DFT results

crystal  space group  system  theory  remark  computed Eg [eV]  experiment
ordered Si1.5Ge0.5C  Imm2  (001) biaxial strain, ε = -1.5%  r2SCAN  -  0.00  -
wurtzite ZnTe  P63mc  +1.6% biaxial strain in the (0001) plane  PBE  -  1.01  ZnTe (P63mc): band gap = 2.3 eV (nanostructure, micro-photoluminescence of single nanowires at room temperature)
Pt4Fe3Mn  I4/mmm  -  WC  not the ground state  0.00  -
SnNa4O3  Cc  -  PBEsol0  -  3.32  -
InSbSeTe2  R3m  +1.5% axial strain in the [1-100] direction  LDA  -  0.00  -
SnS (tin monosulfide)  -  free-standing 2D crystal  PBEsol  -  1.25  -
Hf4Al2CN  P-3m1  -  rev-vdW-DF2  -  0.00  -
PbGe2Te3  Immm  -  PBEsol  -  0.40  -
zinc-blende InP  F-43m  -  HSE06@PBE  -  1.09  band gap = 1.35 eV (sphalerite, at Γ)
SnHgSb2Te5  P3m1  -  r2SCAN+rVV10  -  0.00  -
Co6TiGe3Si3  P3m1  -  r2SCAN  -  0.00  -
GeHf5N8  I-4  (001) biaxial strain, ε = -1%  PBEsol  -  1.66  -